{"compound": "Ruddlesden-Popper Sr₂TiO₄", "space_group": "I4/mmm, #139", "system": "Pb-on-Ti substitution, 1 in 5", "method": "HSE12s", "calculated widest gap near the Fermi level [eV]": 4.358, "calculated gap between filled and empty levels [eV]": 4.358, "measured": "undoped Sr2TiO4 (I4/mmm): band gap = 3.25 eV (powder, photoelectrochemical photocurrent spectrum)"}
{"compound": "HfSi₂O₆", "space_group": "C2/c, #15", "method": "DSH+SOC", "calculated widest gap near the Fermi level [eV]": 9.656, "calculated gap between filled and empty levels [eV]": 9.656}
{"compound": "RbTlC₂O₆", "space_group": "R-3, #148", "system": "neutral H interstitial defect, 30-atom cell", "method": "GGA-PBEsol", "calculated widest gap near the Fermi level [eV]": 1.988, "calculated gap between filled and empty levels [eV]": 0.061}
{"compound": "P₂S₇", "space_group": "P-1, #2", "method": "HSE06+D3", "calculated widest gap near the Fermi level [eV]": 2.983, "calculated gap between filled and empty levels [eV]": 2.983}
{"compound": "Y₄Zn₂Ge₂AsN₇", "space_group": "Pm, #6", "system": "far pair", "method": "DD-r²SCANH", "calculated widest gap near the Fermi level [eV]": 2.536, "calculated gap between filled and empty levels [eV]": 2.536}
{"compound": "HfTiNi2Si2", "space_group": "R3m", "method": "WC", "calculated widest gap near the Fermi level [eV]": 0.734, "calculated gap between filled and empty levels [eV]": 0.734}
{"compound": "Sr3Ti2SnO9", "space_group": "P-3m1", "system": "neutral Ti-on-Sr antisite (site 1 of 2), 30-atom cell", "method": "HSE", "remark": "doubtful: the cell's symmetry or starting geometry may have kept it from a lower structure", "calculated widest gap near the Fermi level [eV]": 2.545, "calculated gap between filled and empty levels [eV]": 0.584}
{"compound": "B-V₂O₅", "space_group": "C2/c, #15", "method": "HSE", "calculated widest gap near the Fermi level [eV]": 2.559, "calculated gap between filled and empty levels [eV]": 2.559, "measured": "V2O5 (orthorhombic layered (Pmmn)): optical gap = 2.38 eV (optical reflectance)"}
{"compound": "Ca3SiO5", "space_group": "P63mc", "system": "Cl substituting for O (site 3 of 3), 1 in 20", "method": "DD-r²SCANH", "calculated widest gap near the Fermi level [eV]": 3.817, "calculated gap between filled and empty levels [eV]": 3.817, "net spin moment of the cell [μB]": 1, "largest spin moment on one atom [μB]": 0.075}
{"compound": "RbLiCl2", "space_group": "P4/nmm", "system": "neutral Rb vacancy, 32-atom cell", "method": "GGA-PBEsol", "calculated widest gap near the Fermi level [eV]": 5.237, "calculated gap between filled and empty levels [eV]": 0.000}
{"compound": "Ga₈Te₃SeS₄", "space_group": "P1, #1", "system": "neutral interstitial Te, 32-atom cell", "method": "vdW-DF", "calculated widest gap near the Fermi level [eV]": 0.684, "calculated gap between filled and empty levels [eV]": 0.684}
{"compound": "InAl₃P₃As", "space_group": "Pmm2, #25", "system": "neutral P on the In site, 32-atom cell", "method": "HISS", "calculated widest gap near the Fermi level [eV]": 0.956}
{"compound": "Ga₂Se₃", "space_group": "C2/m, #12", "system": "neutral interstitial Se, 30-atom cell", "method": "SOGGA11", "calculated widest gap near the Fermi level [eV]": 0.688, "calculated gap between filled and empty levels [eV]": 0.688, "measured": "undoped Ga2Se3 (Cc): band gap = 2.28 eV (optical absorption edge)"}
{"compound": "trirutile MgTa₂O₆", "system": "Fe-on-Mg substitution, 1 in 4", "method": "r²SCAN", "calculated widest gap near the Fermi level [eV]": 1.425, "calculated gap between filled and empty levels [eV]": 0.849, "measured": "undoped MgTa2O6 (P42/mnm): band gap = 4.28 eV (absorption edge in optical transmission)"}
{"compound": "Sc₂S₃", "space_group": "Fddd, #70", "system": "Ti-on-Sc substitution (site 1 of 2), 1 in 16", "method": "DD-r²SCANH", "remark": "doubtful", "calculated widest gap near the Fermi level [eV]": 1.343, "calculated gap between filled and empty levels [eV]": 1.343, "measured": "undoped Sc2S3 (Fddd): band gap = 2.53 eV (powder, diffuse reflection spectroscopy)"}
{"compound": "KGdTe2", "space_group": "R-3m", "system": "neutral H interstitial, 28-atom cell", "method": "DD-r²SCANH", "remark": "doubtful", "calculated widest gap near the Fermi level [eV]": 1.240, "calculated gap between filled and empty levels [eV]": 1.240}
{"compound": "zincblende AlP", "method": "HSE06+SOC", "calculated widest gap near the Fermi level [eV]": 2.337, "calculated gap between filled and empty levels [eV]": 2.337, "measured": "band gap = 2.45 eV (zincblende, 298 K, indirect)"}
{"compound": "Cs₂Fe₂TeI₇", "space_group": "P1, #1", "system": "far pair", "method": "HSE", "remark": "not the ground state", "calculated widest gap near the Fermi level [eV]": 0.691, "calculated gap between filled and empty levels [eV]": 0.691, "net spin moment of the cell [μB]": 18, "largest spin moment on one atom [μB]": 3.841}
{"compound": "pyrochlore Hg₂Sb₂O₇", "method": "r²SCAN", "calculated widest gap near the Fermi level [eV]": 0.527, "calculated gap between filled and empty levels [eV]": 0.527}
{"compound": "ilmenite-type ZnTiO₃", "method": "LDA+U", "calculated widest gap near the Fermi level [eV]": 3.376, "calculated gap between filled and empty levels [eV]": 3.376, "measured": "band gap = 3.06 eV"}
{"compound": "YScIn₂N₄", "space_group": "Cmmm, #65", "system": "neutral Y vacancy defect, 32-atom cell", "method": "HSE", "remark": "doubtful: the run may have ended in a false, metastable or unconverged electronic or spin state", "calculated widest gap near the Fermi level [eV]": 0.930, "calculated gap between filled and empty levels [eV]": 0.000}
{"compound": "CdZn3Se2Te2", "space_group": "P3m1", "system": "In substituting for Cd, 1 in 4", "method": "HSE", "calculated widest gap near the Fermi level [eV]": 0.895, "calculated gap between filled and empty levels [eV]": 0.000}
{"compound": "Cu₃TaS₃Te", "space_group": "R3m, #160", "method": "r²SCANh", "calculated widest gap near the Fermi level [eV]": 2.358, "calculated gap between filled and empty levels [eV]": 2.358}
{"compound": "Ba₂LaRuO₆", "space_group": "P-1, #2", "system": "Sr-on-La substitution, 1 in 4", "method": "r²SCAN", "remark": "not the ground state", "calculated widest gap near the Fermi level [eV]": 0.834, "calculated gap between filled and empty levels [eV]": 0.000}